Calculated properties

compound	space group	functional	volume [Å³/atom]	experiment
BaTiF6	R-3m	r²SCAN+U	14.3	-
KBaVS4	P21/m, monoclinic	PBE	29.7	-
mercury selenide	P42/m, tetragonal	r²SCAN+rVV10	30.0	HgSe (F-43m): volume 28.15 Å³/atom (diffraction)
NiPdO2	R-3m, rhombohedral	PBE	11.0	-